{"compound": "Ba2CoAgN", "space_group": "P4/mmm", "method": "MACE-MPA-0 (machine-learned potential)", "volume [Å³/atom]": 25}
{"compound": "SrIr2As2", "space_group": "I4/mmm", "method": "rev-vdW-DF2", "volume [Å³/atom]": 20}
{"compound": "InGa3SbAs3", "space_group": "Amm2", "system": "pressurized to 2 GPa", "method": "PBEsol", "volume [Å³/atom]": 25}
{"compound": "WGe5C6", "space_group": "C222", "system": "pressurized to 3 GPa", "method": "r²SCAN+SOC", "volume [Å³/atom]": 12}
{"compound": "MgGa2", "space_group": "P-62m", "method": "PET-OMAD-S (machine-learned potential)", "volume [Å³/atom]": 18, "measured": "MgGa2 (P63/mmc): volume = 19.01 Å³/atom (diffraction)"}
{"compound": "Sr4SSe3", "space_group": "P4/mmm", "method": "LDA", "volume [Å³/atom]": 28}
{"compound": "CsCl-type cobalt monosilicide", "method": "PBEsol", "volume [Å³/atom]": 10}
{"compound": "SiGeO4", "space_group": "C2221", "method": "PBEsol", "volume [Å³/atom]": 15}